Q: What does full matrix elements in PBEsol, on HSE06's bands give for MgSnN2 (space group R-3m, no. 166) (carriers: electrons)?
A: The μe from full e–ph matrix elements is 1100 cm² V⁻¹ s⁻¹.

Q: What does r2SCAN+rVV10 give for a (001)-oriented surface of BaSn7S8 (space group Cm, no. 8)?
A: The γ_surf is 0.3 J/m2.

Q: What does DD-RSH-CAM with spin-orbit coupling give for Li6WNiAs4 (space group I222, no. 23)?
A: The offset of the lowest direct gap above the band gap calculated with DD-RSH-CAM is 0.32 eV.

Q: What does r2SCAN+rVV10 give for MgCd2Sb2 (space group P42/nmc)?
A: The V/N is 30 Å³ per atom.

Task: estimate the HSE06+D3 result for BaCdS2 (space group R-3m, no. 166).
Answer: V/N 25 Å³ per atom
Measurements on BaCdS2 (Pnma) find a volume of 26.38 Å³/atom (diffraction).

Q: What does PBEsol, with the gap widened to HSE06's give for RbAuS (space group Cmcm) (carriers: holes)?
A: The electronic dielectric constant with a scissor shift to the HSE06 band gap is 4.0 and the static dielectric constant ε0 with a scissor correction to the HSE06 gap is 9.8.

Task: estimate the r2SCAN meta-GGA result for Re4Al3 (space group P4/nmm, no. 129).
Answer: theoretical electronic band gap 0.0 eV

Task: estimate the HSE06 hybrid DFT result for LaAuSn (space group F-43m, no. 216).
Answer: theoretical minimum direct energy gap 0.84 eV

Q: What does HSE06 hybrid DFT give for NbTeI (space group P31m, no. 157)?
A: The theoretical minimum direct energy gap is 0.82 eV.

Task: estimate the GGA-PBEsol result for Cs3Cu5O4 (space group C2/m, no. 12).
Answer: ρ 4.41 g/cm3 and signed distance to the hull of all other phases (positive above) 47 meV atom⁻¹

Task: estimate the perturbation theory (r2SCAN) result for MgCd3Sb4 (space group Pc) (temperature: 600, bands: hse06, carriers: holes, doping: 19).
Answer: ion-clamped dielectric constant passed to AMSET 17.8

Task: estimate the r2SCAN+rVV10 result for Sc7InSn4Se16 (space group R3m, no. 160).
Answer: shear modulus 19 GPa and Young modulus 49 GPa

Q: What does r2SCAN meta-GGA give for Ca2Pd6Be (space group Fm-3m, no. 225)?
A: The Drude plasma frequency calculated with r2SCAN is 4.70 eV, the electrical resistivity of a square nanowire 8 nm wide at 300 K (r2SCAN) is 23.9 micro-ohm cm, the r2SCAN electron-phonon resistivity at 77 K in the Ziman approximation is 1.24 micro-ohm cm, the τ_Drude (300 K, r2SCAN) is 32.1 fs, the temperature coefficient of the phonon-limited resistivity at 300 K in r2SCAN is 0.365 % per K and the ρ_max/ρ_min over crystal directions in r2SCAN is 1.00.

Q: What does r2SCAN+rVV10 give for Sb4O5Cl2 (space group P2_1/c, no. 14)?
A: The ρ is 4.98 g/cm3, the signed distance to the hull of all other phases (positive above) is -5 meV atom⁻¹ and the cohesive energy (E_coh) is 3.95 eV atom⁻¹.
As measured, it has a density of 5.01 g/cm³.

Task: estimate the r2SCAN meta-GGA result for the (10-13) surface of Zr3TiTa16N24 (space group P312).
Answer: γ_surf 2.5 J/m2

Q: What does r2SCAN meta-GGA give for Ta2NbC2N (space group P6_3/mmc, no. 194)?
A: The total magnetic moment per atom is 0.0 Bohr magnetons per atom.

Q: What does r2SCAN+rVV10 give for PtGeIrAsS2 (space group Pc, no. 7)?
A: The heat of formation is -0.7 eV atom⁻¹.

Q: What does r2SCAN meta-GGA give for a (111)-oriented surface of ordered W0.75Mo0.25 (space group Pm-3n, no. 223)?
A: The WF is 4.3 eV.

Q: What does r2SCAN meta-GGA give for PbLa4Si3O13 (space group P6_3, no. 173)?
A: The total magnetic moment per atom is 0.0 Bohr magnetons per atom.

Q: What does r2SCAN meta-GGA give for CuPN2 (space group I-4m2, no. 119)?
A: The total magnetic moment per atom is 0.0 Bohr magnetons per atom.

Task: estimate the r2SCAN meta-GGA result for TiVB2 (space group P21/m).
Answer: heat of formation -0.9 eV atom⁻¹

Q: What does r2SCAN+U give for KCuO2 (space group Cmcm)?
A: The ρ is 3.24 g/cm3 and the signed distance to the hull of all other phases (positive above) is -39 meV atom⁻¹.

Task: estimate the r2SCAN meta-GGA result for DyBO3 (space group R-3c, no. 167).
Answer: heat of formation -3.4 eV atom⁻¹

Task: estimate the r2SCAN meta-GGA result for Fe7Ga3As (space group P6_3/mmc, no. 194).
Answer: maximum on-site magnetic moment 2.81 Bohr magnetons, saturation magnetization 1.47 T, spin polarization ratio at the Fermi energy (absolute value) 26 % and energy change from FM to the most stable non-FM ordering 19 meV per magnetic atom